Simulation summary

formula  space group  system  method  remark  result  lab value
Ba4RhAsBrCl  P2/m  -  r²SCAN+D3(BJ)  doubtful  ε∞ (isotropic average) 6.504; n_avg (long-wavelength limit, mean over directions) 2.550  -
indium arsenate (InAsO4)  I41/amd  -  r2SCAN meta-GGA  -  average electron effective mass 0.25 m₀  -
MgCdSSe  R3m  +1.5% isotropic strain within the (0001) plane  r2SCAN meta-GGA  -  strain-induced change in total energy 3.392 meV atom⁻¹; average of the two in-plane principal stresses (tension taken as positive) 1.391 GPa  -
AuC2N3  Cmcm  -2.4% isotropic strain within the (001) plane  r²SCAN+D3(BJ)  without LO-TO splitting  highest-frequency Γ mode without LO–TO splitting 2440 cm⁻¹  -
NbIr2  I4/mmm  -  RPA@r²SCAN  -  formation energy -0.19 eV/atom  -
TlLa3C  Pm-3m  -  DFT (PBEsol)  -  atomic volume 27.5 Å³ per atom  -
aluminum antimonide (AlSb)  -  -  AFQMC  -  atomic volume 28.9 Å³ per atom  volume = 28.86 Å³/atom (diffraction)
SnPd2Lu  Fm-3m  +0.75% shear, axes [001] and [110]  r2SCAN meta-GGA  -  density of states within about 0.2 eV of the Fermi energy 0.410 states/eV per atom; average Fermi velocity 6.104 10⁵ m/s; ħω_p (directional average) 4.922 eV; direction-averaged ρλ 13.60 10⁻¹⁶ Ω m²; strain-induced change in total energy 0.128 meV atom⁻¹; shear stress 0.296 GPa  -
MgBi2O6  P-31m  -  DFT (PBEsol)  without LO-TO splitting  highest-frequency Γ mode without LO–TO splitting 552 cm⁻¹  -
NiTaSi  F-43m  at 20 GPa  vdW-DF3-opt1  -  atomic volume 13.7 Å³ per atom  -
Fe2YMg2  I4/mmm  -  r²SCAN+SOC  -  density of states within about 0.2 eV of the Fermi energy 0.573 states/eV per atom; largest atomic spin magnetic moment 2.521 μB; maximum magnitude of the site-projected orbital moment 0.052 μB  -
Sr2LuWO6  C2/m  +4.5% shear strain between [100] and [010]  PET-OMAD-S (machine-learned potential)  -  strain-induced change in total energy 2.370 meV atom⁻¹; shear stress 1.469 GPa  -
Mg4BeSSe4  R3m  -  HSE06 hybrid DFT  without LO-TO splitting  highest-frequency Γ mode without LO–TO splitting 536 cm⁻¹  -
In2AlGa2As5  R3m  -  HISS  -  computed bandgap 1.27 eV  -
magnesium sesquicarbide (Mg2C3)  C2/m  under uniaxial strain of +1.2% in the [001] direction  DFT-LDA  -  lowest ω_opt(Γ) (< 0 if imaginary) 234.1 cm⁻¹  -
R-niobium pentoxide  -  under uniaxial strain of -1% in the [001] direction  HSE06 hybrid DFT  without LO-TO splitting  highest-frequency Γ mode without LO–TO splitting 838 cm⁻¹  unstrained Nb2O5 (N, C2/m): highest zone-centre phonon = 995 cm⁻¹ (298 K)